| Crystal | Space group | Case | Functional | Remark | Result | measured |
|---|---|---|---|---|---|---|
| Sn6Ge3PbSi2(100) slab | C2 | 6.6 Å thick film | PBE | - | surface energy σ 0.63 J/m^2 | - |
| ordered Hf0.5Zr0.5O2 | - | (001) slab, ~7 Å slab cut parallel to the {100} planes of the tetragonal parent structure | HSE06 | - | electron affinity χ 1.67 eV | - |
| ordered WS1.5Se0.5 | P3m1 | neutral oxygen in an interstitial position, supercell size: 24 atoms | r2SCAN | - | calculated max. energy gap near EF 0.752 eV; calculated ε(lowest unoccupied) − ε(highest occupied) 0.752 eV | - |
| W3GeSi5 | Fmm2 | neutral oxygen in an interstitial position, 27-site supercell, all Δμ = 0 relative to the elemental phases | r2SCAN+D3(BJ)-ATM | doubtful: it includes the strain energy of another functional's geometry | defect formation energy 1.63 eV | - |
| ordered Mg0.25Zn0.75O | P3m1 | neutral native magnesium interstitial, -2% biaxial strain in the (0001) plane, 32-atom supercell | HSE06@PBE | - | calculated max. energy gap near EF 1.833 eV; calculated ε(lowest unoccupied) − ε(highest occupied) 1.833 eV | Mg0.25Zn0.75O (alloy, P63mc): band gap = 3.83 eV (film, optical absorption) |
| SnScSbTe4 | R3m | two-dimensional structure, 1 layer thick | vdW-DF2 | doubtful: it includes the strain energy of another functional's geometry | heat of formation -0.44 eV/atom | - |
| ordered PbZr0.5Ti0.5O3 | P4mm | lead-site bismuth (site 2 of 2), 1 of 8 replaced | LDA | doubtful | net spin magnetic moment per cell 0.000 μB; maximum spin magnetic moment on a single atom 0.000 μB | - |
| molybdenum(IV) telluride | P2_1/m | two-dimensional structure, 2 layers thick | LDA | - | work function Φ 4.72 eV | MoTe2 (1T' (monoclinic), P21/m): work function = 4.5 eV (film, UPS) |